GeBiSb3S7 (P3m1)
functional: DFT (r2SCAN)
mean electron mass: 0.23 m_e

CsCl-type LiAg (Pm-3m)
functional: DFT (PBEsol)
remark: without LO-TO splitting
top optical phonon: 340 cm-1

CdBi2Sb2Te7 (P3m1), in the PbBi2Sb2Te7 lattice
functional: HSE06@PBE
calculated smallest direct gap: 0.537 eV

tetragonal rutile vanadium(IV) oxide
functional: DFT (PBE)
density of states within about 0.2 eV of the Fermi level: 0.791 states/eV per atom

CrReO6 (P4/mmm), P = 2.5 GPa
functional: DFT (r2SCAN)
volume: 12.3 Å³/atom

Ga4Te2SeS (P3m1)
functional: PBE0
calculated band gap: 1.78 eV

Rh3Cu (Pmmm)
functional: PET-OMat-S (machine-learned potential)
lowest optical phonon at the zone centre (negative if imaginary): 124.0 cm⁻¹

TiSi5N8 (I-4)
functional: GFN1-xTB (tight binding)
volume: 10.4 Å³/atom

BaAg2SnS4 (I222), +0.5% (001) biaxial strain
functional: DFT (r2SCAN)
mean electron mass: 0.31 m_e

PbZn4Se5 (I4/mmm)
functional: DFT (PBE)
remark: doubtful
density of states within about 0.2 eV of the Fermi level: 0.172 states/eV per atom

ordered InSb0.5As0.5 (P3m1)
functional: DFT (PBE)
density: 5.413 g/cm³
mean distance to the nearest neighbour: 2.725 Å
lattice constant a: 4.510 Å
lattice constant c: 7.424 Å
mean distance from the In site to its 4 nearest neighbours: 2.771 Å

ZrTaC2 (Fd-3m)
functional: MS2
density of states within about 0.4 eV of the Fermi level: 0.264 states/eV per atom

Sr2RuSnO6 (Fm-3m)
functional: DFT (PBEsol)
net moment: 0.20 μB/atom

WMo3S4Se4 (Pm), +2% biaxial strain in the (001) plane
functional: HSE06@PBE
calculated smallest direct gap: 1.428 eV

alpha-tungsten monocarbide
functional: DFT (PBEsol)
volume: 10.3 Å³/atom
experiment: volume = 10.32 Å³/atom (diffraction)

MgSnO2 (P4mm), P = 4 GPa
functional: PBE+D3(BJ)
change in volume: -12.32 %

Sc6BiSb (P-6m2)
functional: SevenNet-l3i5 (machine-learned potential)
energy of formation: -0.44 eV/atom

lead zirconate titanate 50/50 (Fm-3m)
functional: WC
remark: doubtful
mean electron mass: 0.71 m_e

La2InAl2Sb (Imm2)
functional: DFT (PBE)
remark: without LO-TO splitting
top optical phonon: 334 cm-1

Rb2CsScF6 (I4/m), +1.2% biaxial strain in the (110) plane
functional: DFT-LDA
energy relative to the unstrained cell: 1.286 meV/atom
mean in-plane stress, positive in tension: 0.940 GPa

Nb3WO8 (C2/m)
functional: DFT-LDA
calculated band gap: 0.00 eV

ScVSn2 (Pmn2_1), FM
functional: DFT (PBEsol)
volume: 20.6 Å³/atom

ordered Ge0.5Si0.5S2 (I-4)
functional: DFT (PBEsol)
lattice constant a: 5.542 Å
lattice constant c: 8.796 Å
density: 2.815 g/cm³
mean distance to the nearest neighbour: 2.151 Å
shortest distance from Si to its first shell of neighbours: 2.135 Å
longest distance from Si to its first shell of neighbours: 2.135 Å

CaCuOS (Cmcm)
functional: MACE-MPA-0 (machine-learned potential)
remark: doubtful: it relaxed to a cell whose proportions differ from the given one's by over 8%
volume: 15.7 Å³/atom

rutile manganous fluoride
functional: DFT (PBEsol)
remark: doubtful
hole mass (harmonic mean over directions): 3.289 m_e

Cd3SeTe2 (P3m1), -1.2% uniaxial strain parallel to [0001]
functional: DFT (PBEsol)
volume: 32.1 Å³/atom

Co3Sn2Te2 (R-3m)
functional: DFT-LDA
remark: doubtful: it includes the strain energy of another functional's geometry
energy of formation: -0.04 eV/atom

MgCoGe2N4 (Cm)
functional: MACE-MPA-0 (machine-learned potential)
volume: 12.9 Å³/atom

Ga3AlO6 (Cm), -1.6% biaxial strain in the (001) plane
functional: GLLB-SC
calculated smallest direct gap: 5.538 eV
experiment: Al0.5Ga1.5O3 (alloy, monoclinic beta, C2/m): band gap = 5.15 eV (film, XPS energy loss onset)

FeNiB2 (Amm2), +2.4% (001) biaxial strain
functional: DFT (PBE)
net moment: 0.30 μB/atom

Sr2HfZrO6 (I4/m), -1% biaxial strain in the (110) plane
functional: hybrid DFT (HSE06)
calculated smallest direct gap: 5.447 eV

LaEuP2O8 (I-4m2), -1% (110) biaxial strain
functional: PET-OMat-S (machine-learned potential)
energy relative to the unstrained cell: 1.291 meV/atom
mean in-plane stress, positive in tension: -1.508 GPa